DFT (PBEsol) predicts that CoRhAl6 (P-6m2) has a calculated energy gap of 0.00 eV.

HSE06@PBE predicts that Na2Zn2SiSe (P4mm) has a calculated energy gap of 0.86 eV.

DFT (PBEsol) gives CoGe (cobalt monogermanide) (Pm-3m) a calculated energy gap of 0.00 eV. Measurements on CoGe (P213) find a band gap of 0 eV (metallic, no gap).

WC gives Ga2AlSb3 (Imm2) (+3.6% biaxial strain in the (001) plane, other dimensions held) a calculated energy gap of 0.00 eV.